{"compound": "Al2Ga4P5Sb", "space_group": "#8", "system": "-1.6% equibiaxial strain in (010)", "method": "HSE06@PBE", "calculated smallest direct gap [eV]": 1.466}
{"compound": "LiF", "space_group": "Fm-3m", "system": "+1.6% uniaxial strain along [001], other dimensions held", "method": "DFT-LDA", "calculated smallest direct gap [eV]": 9.514, "experimental value": "unstrained LiF (Fm-3m): band gap = 14.0 eV"}
{"compound": "ordered AlSe0.5S0.5", "space_group": "#187", "method": "HSE06 hybrid DFT", "calculated smallest direct gap [eV]": 3.066}
{"compound": "MgTiO3", "space_group": "P4mm", "system": "at 5 GPa", "method": "mBJ", "calculated smallest direct gap [eV]": 4.229, "experimental value": "MgTiO3 (R-3) at ambient pressure: band gap = 3.7 eV (298 K)"}
{"compound": "GaInPAs", "space_group": "#8", "method": "PBEsol+D3(BJ)", "calculated smallest direct gap [eV]": 0.358}
{"compound": "Zn3In2O6", "space_group": "R3m", "method": "r2SCAN meta-GGA", "calculated smallest direct gap [eV]": 1.031, "experimental value": "Zn3In2O6 (lamellar, wurtzite-type ZnO slabs interspersed with InO3 lamella, R-3m): band gap = 2.6 eV"}
{"compound": "ordered Si0.875Ge0.125", "space_group": "#215", "method": "GW (G₀W₀@PBE)", "calculated smallest direct gap [eV]": 0.917}
{"compound": "ordered Zr0.75Ti0.25O2", "space_group": "#21", "system": "-2.25% equibiaxial strain in (100)", "method": "r2SCANh", "calculated smallest direct gap [eV]": 4.200}
{"compound": "Hf2ScKO6", "space_group": "#121", "method": "DFT (PBEsol)", "calculated smallest direct gap [eV]": 3.294}
{"compound": "ordered Bi2Se1.5S1.5", "system": "ultrathin sheet", "method": "HSE06@PBE", "calculated smallest direct gap [eV]": 1.550}
{"compound": "ZnSrF4", "space_group": "#123", "method": "HSE06 hybrid DFT", "calculated smallest direct gap [eV]": 6.535}
{"compound": "ordered PbS0.2Te0.8", "space_group": "#139", "system": "+2% (001) biaxial strain, out-of-plane dimension fixed", "method": "r2SCAN meta-GGA", "calculated smallest direct gap [eV]": 0.698}
{"compound": "Zr2Pb4Sb2O13", "space_group": "#44", "method": "DFT (PBE)", "calculated smallest direct gap [eV]": 2.139}
{"compound": "ZrHfPb2O6", "space_group": "#123", "method": "r2SCAN meta-GGA", "calculated smallest direct gap [eV]": 2.889}
{"compound": "Zn2CdS3", "space_group": "#156", "method": "HSE06@PBE", "calculated smallest direct gap [eV]": 2.553}
{"compound": "SiO2", "space_group": "#40", "system": "+2% equibiaxial strain in (100)", "method": "HSE06@PBE", "calculated smallest direct gap [eV]": 7.380, "experimental value": "unstrained SiO2 (P42/mnm): optical gap = 8.75 eV (single crystal, 290 K, optical absorption threshold)"}